DFT results

## MnFeAu4Pd3 (space group Cm)
BLYP results
net magnetic moment μ: 0.86 μB per atom

## YNb2Pd9 (space group I4/mmm), neutral Pd vacancy (site 4 of 4), 24-atom cell
r2SCAN meta-GGA results
density of states within about 0.4 eV of the Fermi energy: 0.456 states/eV per atom

## orthorhombic MoNbSe₄ (space group #51)
rVV10 results
E_f: -0.68 eV atom⁻¹

## NiYSiN, slab model of the (100) surface, about 7 Å thick (on the ordered crystal's own axes)
SG4 results
density of states within about 0.2 eV of the Fermi energy: 0.560 states/eV per atom

## cubic BiFr₃ (space group #225), bismuth-site germanium (Ge_{Bi}), 1 in 8
GGA-PBEsol results
substitution energy: 2.15 eV

## Y3NiIn2Ga3 (space group P-62m)
BEEF-vdW results
remark: doubtful: it includes the strain energy of another functional's geometry
E_f: -0.50 eV atom⁻¹

## trigonal Ge₂As₂Te₅ (space group #164), arsenic-site niobium (Nb_{As}), 1 in 8
r²SCAN50 results
remark: doubtful
calculated largest eigenvalue gap in the neighborhood of the Fermi level: 1.194 eV
calculated occupied-unoccupied gap: 1.194 eV

## hexagonal Ta₄SrO₁₁ (space group #182), tantalum-site silver (Ag_{Ta}) (site 1 of 2), 1 in 8
DFT-LDA results
remark: doubtful: it includes the strain energy of another functional's geometry
substitution energy: 12.88 eV

## orthorhombic ordered Mg₀.₅Hg₀.₅S(010) surface (space group #26), 14.0 Å film
r²SCAN+rVV10 results
remark: doubtful: it includes the strain energy of another functional's geometry
surface energy: 0.35 J m-2

## orthorhombic ordered Ba₀.₅Sr₀.₅Se₀.₂₅Te₀.₇₅ (space group #65)
HSE06 hybrid DFT results
remark: doubtful
m_e*: 0.37 mₑ

## Ti4C2O (space group C2/m), (001) surface, 13.9 Å film
r2SCAN meta-GGA results
density of states within about 0.2 eV of the Fermi energy: 0.540 states/eV per atom

## palladium diselenide (PdSe₂), slab model of the (112̄0) surface, about 8 Å thick
GGA-PBEsol results
cell length a: 4.721 angstrom
b-axis length: 6.494 angstrom
average nearest-neighbor distance: 2.479 angstrom
out-of-plane distance between the outermost atoms: 6.039 angstrom

## orthorhombic NiPdCo₄(010) surface (space group #38), 7.6 Å film
r2SCAN meta-GGA results
electron work function: 4.42 eV

## GeSe2 (space group Fdd2), Re substituting for Ge (site 1 of 2), 1 in 12
DFT-LDA results
calculated occupied-unoccupied gap: 0.130 eV

## monoclinic MnTiO₄ (space group #14)
vdW-DF-C09 results
maximum site-projected spin moment: 2.528 μ_B

## hexagonal Ag₂LaMg (space group #194), silver-site cadmium (Cd_{Ag}), 1 in 16
r2SCAN meta-GGA results
substitution energy: -0.04 eV

## orthorhombic ordered Sn₀.₇₅Ge₀.₂₅O₂ (space group #47)
HSE06 hybrid DFT results
calculated largest eigenvalue gap in the neighborhood of the Fermi level: 2.589 eV
calculated occupied-unoccupied gap: 2.589 eV

## rhombohedral Sc₂SbSe(112̄0) surface (space group #166), 9.9 Å film
HSE06 hybrid DFT results
density of states within about 0.2 eV of the Fermi energy: 0.399 states/eV per atom

## rhombohedral ZnNi₂Co(101̄0) surface (space group #166), 4.3 Å film
r2SCAN meta-GGA results
electron work function: 4.61 eV

## chalcopyrite CuBS₂, copper-site arsenic (As_{Cu}), 10% As
HSE06 hybrid DFT results
calculated largest eigenvalue gap in the neighborhood of the Fermi level: 1.640 eV
calculated occupied-unoccupied gap: 1.640 eV
measured: undoped CuBS2 (I-42d): band gap 3.61 eV (powder, UV-Vis diffuse reflectance)

## trigonal SnPt₃Sc₂ (space group #164)
HSE03 results
density of states within about 0.4 eV of the Fermi energy: 0.411 states/eV per atom

## AlCo₆Fe₅, slab model of the (001) surface, about 12 Å thick ({110} on the underlying cubic axes), with Ni for the outermost Co
GGA-PBEsol results
net magnetic moment μ: 1.78 μB per atom

## tetragonal Al₃Rh₂Ir(101) surface (space group #123), 11.3 Å film
r2SCAN meta-GGA results
calculated energy band gap: 0.00 eV

## triclinic GaLuB₂O₅N (space group #1), far pair
r²SCAN+D3(BJ)-ATM results
remark: doubtful: it includes the strain energy of another functional's geometry
E_int of the pair (< 0 for attraction): -0.017 eV